Al7P4Sb3 (R3m); PET-OMAD-S (machine-learned potential); bulk modulus: 66 GPa
IrCu₂Ga (P4/mmm); MACE-MPA-0 (machine-learned potential); bulk modulus: 184 GPa
KLiZnO₂ (P3m1); PBEsol; bulk modulus: 76 GPa
MgO (F-43m); AFQMC; bulk modulus: 132 GPa; vs experiment: MgO (NaCl-type cubic, Fm-3m): bulk modulus 160 GPa (powder, 300 K, synchrotron XRD in diamond-anvil cell)
CsLiSO₄ (F4̄3m); SevenNet-l3i5 (machine-learned potential); bulk modulus: 36 GPa
CaPt3Al2 (P6/mmm); MACE-MPA-0 (machine-learned potential); bulk modulus: 124 GPa
Rh10ZnCd (I4/mmm); PBEsol; bulk modulus: 244 GPa
SrIrZnGa (R3m); PBEsol; bulk modulus: 70 GPa
Mg₆ZnO₇ (R3̄m); rigid-ion Morse (force field); bulk modulus: 171 GPa
MoIr₂Cu (P4/mmm); HSE06; bulk modulus: 272 GPa
Pt2AuCu (P4/mmm); PBEsol; bulk modulus: 227 GPa
PtCuS₂ (Pmna); PBEsol; bulk modulus: 109 GPa
MoPd₃ (P6₃/mmc); PBEsol; bulk modulus: 238 GPa
Zn₃TiRh₄ (P4/mmm); PET-OMAD-S (machine-learned potential); bulk modulus: 193 GPa
Hf₂Zr₂CN₃ (Cmmm); PBEsol; bulk modulus: 268 GPa
Rh₃Pt₃Au₂Zn₄ (I4/mmm); PBEsol; bulk modulus: 208 GPa
YLuO3 (R32); PET-OMat-S (machine-learned potential); bulk modulus: 146 GPa
Ag2ZnSnSe3S (Cm); PET-MAD-S 1.6 (machine-learned potential); bulk modulus: 51 GPa
Rb₃NaAuICl₂ (Pm); MACE-MPA-0+D3(BJ) (machine-learned potential); bulk modulus: 17 GPa
NbWRu6Si4 (I4/mmm); PBEsol; bulk modulus: 284 GPa
Cd₂Si₂AsSb₃ (C2); PBEsol; bulk modulus: 55 GPa
La₂In₃GaAl₄ (Amm2); PBEsol; bulk modulus: 67 GPa
Ti₃MoRu₄ (Pmmm); PET-MAD-S 1.6 (machine-learned potential); bulk modulus: 172 GPa
LaScAu2O6 (P2/m); PBEsol; bulk modulus: 111 GPa